First-principles data

Calculations on TaMoN2 in P-3m1, no. 164 (biaxially strained by -0.8% in the (10-10) plane) with GGA-PBE yield an atomic volume of 10.4 Å³ per atom.

With GGA-PBEsol, we obtain for Zn2SeTe in P-4m2 an atomic volume of 25.1 Å³ per atom.

Calculations on MnAu in Pm-3m, no. 221 with PET-OMat-S (machine-learned potential) (remark: not the ground state) yield an atomic volume of 16.6 Å³ per atom.

With GGA-PBE, we obtain for ordered Ti0.25Zr0.75O2 in Amm2, no. 38 an atomic volume of 11.3 Å³ per atom.

Calculations on TiPtSi in F-43m, no. 216 with r²SCAN yield an atomic volume of 16.9 Å³ per atom.

With GGA-PBEsol, we obtain for In2GeSiO7 in Cm, no. 8 (uniaxial strain ε = -2% along [100]) an atomic volume of 12.4 Å³ per atom.

With AM05, we obtain for PrO2 in Fm-3m, no. 225 an atomic volume of 15.1 Å³ per atom. Experiment gives it a volume of 13.08 Å³/atom (diffraction).

With MACE-MPA-0 (machine-learned potential), we obtain for MnHg2Ga2 in Fmmm, no. 69 (remark: not the ground state) an atomic volume of 21.7 Å³ per atom.

With GGA-PBE, we obtain for Ti7Cr2Ni9 in P-3, no. 147 an atomic volume of 13.1 Å³ per atom.

With GGA-PBEsol, we obtain for ordered HfSnS3.5Se0.5 in Cm, no. 8 (uniaxial strain ε = +3% along [001]) an atomic volume of 23.5 Å³ per atom.

Calculations on hcp Cu in P63/mmc with LDA yield an atomic volume of 10.9 Å³ per atom. When Cu (Fm-3m) is measured, the volume is 11.81 Å³/atom (diffraction).

With PET-MAD-S 1.6 (machine-learned potential), we obtain for ordered In0.75Al0.25P0.5Sb0.5 in Amm2, no. 38 an atomic volume of 28.6 Å³ per atom.

Calculations on HfNBr in Pmmn, no. 59 with PBE+D3(BJ) yield an atomic volume of 21.0 Å³ per atom. Experiment gives it a volume of 21.12 Å³/atom (diffraction).

Calculations on D03 Fe3Al with PET-OMat-S (machine-learned potential) yield an atomic volume of 11.7 Å³ per atom.

With SevenNet-0 (machine-learned potential), we obtain for Ag2CuSn in Pmn21 (at 15 GPa) an atomic volume of 15.8 Å³ per atom.

Calculations on ordered Sn0.25Ge0.25Si0.5O2 in Pm, no. 6 (biaxially strained by +1% in the (001) plane) with rigid-ion Morse (force field) yield an atomic volume of 9.6 Å³ per atom.

With GFN1-xTB (tight binding), we obtain for Co4GeSi3 in R3 (-1% uniaxial strain along [11-20]) an atomic volume of 11.6 Å³ per atom.

With PET-MAD-S 1.6+D3(BJ) (machine-learned potential), we obtain for HfSSe in P-3m1 (P-3m1 order with 12% unlike pairs) an atomic volume of 23.7 Å³ per atom.

With GGA-PBE, we obtain for TmMn4Al8 in I4/mmm, no. 139 an atomic volume of 15.0 Å³ per atom.

Calculations on NbSiC2 in P3m1, no. 156 (biaxially strained by +2% in the (0001) plane) with r²SCAN yield an atomic volume of 12.6 Å³ per atom.

With PET-OMAD-S (machine-learned potential), we obtain for Zn2HfSiO6 in R3 (at 4 GPa) an atomic volume of 9.7 Å³ per atom.

With GGA-PBE, we obtain for Ni3Cu3Sn2 in Pm (-1% uniaxial strain along [001]) an atomic volume of 13.7 Å³ per atom.

With MACE-MPA-0 (machine-learned potential), we obtain for ScNiZn2 in Fm-3m an atomic volume of 14.9 Å³ per atom.

With revPBE, we obtain for B2 TiNi in Pm-3m, no. 221 an atomic volume of 13.9 Å³ per atom. In experiments on TiNi (P21/m), the volume is 13.70 Å³/atom (diffraction).

Calculations on GdCuO2 in Ibam, no. 72 with PBE+U yield an atomic volume of 14.1 Å³ per atom.

With GGA-PBE, we obtain for ordered Rb1.5K1.5AgO in P4mm, no. 99 an atomic volume of 34.0 Å³ per atom.

With GGA-PBE, we obtain for Na6O2BrI in P4/mmm (+0.5% biaxial strain in the (100) plane) an atomic volume of 20.6 Å³ per atom.

Calculations on Fe3Co4PtNi4 in Pmm2, no. 25 with GGA-PBEsol yield an atomic volume of 11.1 Å³ per atom.

Calculations on In2AlAsSb2 in Pm, no. 6 (biaxially strained by -0.5% in the (010) plane) with GGA-PBE yield an atomic volume of 31.7 Å³ per atom.

With PET-OMat-S (machine-learned potential), we obtain for Fe5Ni in Cmmm (+0.75% biaxial strain in the (001) plane) an atomic volume of 11.7 Å³ per atom.

Calculations on wurtzite InSb in P63mc, no. 186 (biaxially strained by +1% in the (11-20) plane) with LDA yield an atomic volume of 34.1 Å³ per atom. In the lab, unstrained InSb (F-43m) shows a volume of 33.85 Å³/atom (diffraction).

With GGA-PBE, we obtain for NiMn2Se4 in Fd-3m, no. 227 (remark: doubtful) an atomic volume of 19.5 Å³ per atom.